DFT results

1. Mo2CrRuN4(11-20) surface in P3m1, #156, 4.2 Å film: r2SCAN+rVV10 density of electronic states g(E) within roughly 0.2 eV on either side of the Fermi level 0.570 states/eV per atom
2. TiPtSi2 in Pmn21, (100) surface, 4.0 Å film: r2SCAN+SOC (remark: doubtful: it includes the strain energy of another functional's geometry) surface energy γ 1.22 J/m²
3. Ta5Co(100) surface in C2/m, #12, 14.4 Å film: r2SCAN (remark: doubtful: it includes the strain energy of another functional's geometry) surface energy γ 3.07 J/m²
4. ruthenium dinitride in Pnnm, #58, ruthenium-site vanadium, 1 in 8: PBEsol substitutional energy -1.44 eV
5. TiIr2In in P4/mmm, #123, neutral titanium on the iridium site (Ti_{Ir}), 32-atom cell, from the pure elements: HSE06 (remark: doubtful: it includes the strain energy of another functional's geometry) ΔEf 1.36 eV
6. CaMgSc2Zn4(10-10) surface in R-3m, #166, 6.8 Å film: r2SCAN surface energy γ 1.17 J/m²
7. Ti2RhNiSb2 in R3m, #160: PBEsol+SOC density of electronic states g(E) within roughly 0.2 eV on either side of the Fermi level 0.905 states/eV per atom
8. CsHgBrI2 in P21/m, (001) surface, 8.2 Å film: LDA (remark: doubtful: it includes the strain energy of another functional's geometry) surface energy γ 0.07 J/m²
9. Y3Sc2AlN6 in C2/m, #12: SG4 (remark: doubtful: it includes the strain energy of another functional's geometry) E_f -1.61 eV/atom
10. ErPt in Pnma, #62: PBEsol density of electronic states g(E) within roughly 0.2 eV on either side of the Fermi level 3.573 states/eV per atom, spin polarization near the Fermi level -88.31 %, max. atomic spin moment ms 2.592 Bohr magnetons [expt.: ordered moment = 8.1 μB (polycrystal, for Er, 4.2 K, neutron diffraction)]
11. Ca5Zn4Ge in P4/mmm, #123: PET-OMat-S (machine-learned potential) elastic modulus C44 27.57 GPa, Poisson's ratio from the Hill-averaged bulk and shear moduli 0.249, polycrystalline longitudinal sound velocity 4.081 km s⁻¹, speed of sound (shear waves, polycrystal) 2.360 km s⁻¹, Debye temperature (elastic) 267.1 K
12. YNiAl3(010) surface in Pnma, #62, 4.0 Å film: LDA (remark: doubtful: it includes the strain energy of another functional's geometry) surface energy γ 1.74 J/m²
13. Y6PtZn5(010) surface in Cmmm, #65, 14.9 Å film: r2SCAN surface energy γ 1.17 J/m²
14. Mg3Y2Si3N8 in Pm, #6, neutral vacant nitrogen site (Va_{N}) (site 1 of 6), 32-atom cell, from the pure elements: r2SCAN ΔEf 3.05 eV
15. NiPt in C2/m, Co substituting for Ni (next to 4 Ni and 8 Pt), 1 in 16: MACE-MPA-0 (machine-learned potential) substitutional energy 0.02 eV
16. inverse Heusler Mn2FeGa(110) surface in F-43m, #216, 6.0 Å film: PBEsol (remark: doubtful) density of electronic states g(E) within roughly 0.2 eV on either side of the Fermi level 1.000 states/eV per atom, spin polarization near the Fermi level -23.34 %